DFT results

| formula | space group | system | method | remark | volume per atom [Å³ per atom] | expt. |
|---|---|---|---|---|---|---|
| MnFe2Ni5 | Cmmm | - | PBEsol | - | 10.8 | - |
| NbZrInAl | P4mm, no. 99 | - | HSE06 | - | 19.1 | - |
| YMnFeGe2 | I-4m2, no. 119 | +1.5% biaxial strain in the (001) plane | LDA | - | 15.6 | - |
| Cs2GeBr3Cl2I | Cm, no. 8 | - | PET-OMat-S (machine-learned potential) | - | 38.4 | - |
| MnFeSi2 | Fm-3m, no. 225 | - | PBEsol | - | 10.4 | - |
| ZnAgSb | P63mc, no. 186 | - | SevenNet-0 (machine-learned potential) | doubtful: it relaxed to a cell whose proportions differ from the given one's by over 8% | 22.9 | - |
| K2CdSnI6 | R3, no. 146 | - | r2SCAN | - | 42.9 | - |
| Li2MnGeSe4 | I-42m | spins parallel | PBEsol | - | 23.1 | - |
| SmSF | P4/nmm | at 12 GPa | PBEsol | - | 15.3 | SmSF (P4/nmm) at ambient pressure: volume = 17.18 Å³/atom (diffraction) |
| HfTaSe3Te | Pm, no. 6 | - | r²SCAN+rVV10 | - | 24.7 | - |
| C4H12Br6O4Ta2 | P-1, no. 2 | -3% biaxial strain in the (001) plane | rVV10 | - | 14.0 | unstrained C4H12Br6O4Ta2 (P-1): volume = 14.38 Å³/atom (100 K, diffraction) |
| Si2CN4 | Aea2, no. 41 | +1% uniaxial strain along [010] | r2SCAN | - | 13.2 | - |
| TiAg6Al5 | Cmmm, no. 65 | - | SevenNet-0 (machine-learned potential) | - | 16.9 | - |
| K2SnAs2 | Ibam, no. 72 | -0.8% uniaxial strain along [010] | HSE06 | - | 34.1 | - |
| Ta6W5Al | Immm, no. 71 | - | r2SCAN | - | 16.8 | - |
| BaS | Pm-3m, no. 221 | - | r2SCAN | - | 28.2 | BaS (Fm-3m): volume = 32.58 Å³/atom (diffraction) |
| β-Al2TiO5 | Cmcm, no. 63 | - | MACE-MPA-0 (machine-learned potential) | - | 10.5 | - |
| BeCd3Zn6S10 | Pm | - | PET-MAD-S 1.6+D3(BJ) (machine-learned potential) | - | 20.3 | - |
| scheelite-type NaO4I | I41/a, no. 88 | -1% biaxial strain in the (001) plane | PBEsol | - | 13.8 | unstrained NaO4I (I41/a): volume = 14.18 Å³/atom (diffraction) |
| Ni3PtCu4 | P2/m, no. 10 | - | r2SCAN | - | 11.7 | - |
| La2Y2PtCu3 | Pmm2, no. 25 | Pmm2 order with 75% unlike pairs | MACE-MPA-0 (machine-learned potential) | - | 23.7 | - |
| TiNi2Pt | P4/mmm, no. 123 | - | EAM (force field) | doubtful: it relaxed to a cell whose proportions differ from the given one's by over 8% | 13.2 | - |
| LiBi | R-3m | - | TPSS | - | 23.7 | - |
| Hg7S2Te5 | R3m, no. 160 | - | r2SCAN | - | 32.8 | - |